Computed values

## rock-salt NiO, (001) plane strained biaxially by +2%
DFT (r2SCAN) results
remark: not the ground state; doubtful
volume: 9 Å^3/atom
experimental value: unstrained NiO (Fm-3m): volume 9.08 Å³/atom (diffraction)

## cubic Hf3N4 in I-43d, no. 220
PET-OMat-S (machine-learned potential) results
volume: 16 Å^3/atom